Calculated properties

According to PBE+D3(BJ), β-GaSe has a calculated Eg (direct) of 0.869 eV. Experiment gives it a smallest direct gap of 1.97 eV (powder, diffuse reflectance).

According to SevenNet-0 (machine-learned potential), Cu (111) (6.3 Å slab) has an E_surf of 1.32 J/m2. In the lab, Cu (Fm-3m) shows a mean surface energy of 1.72 J/m² (at melting point).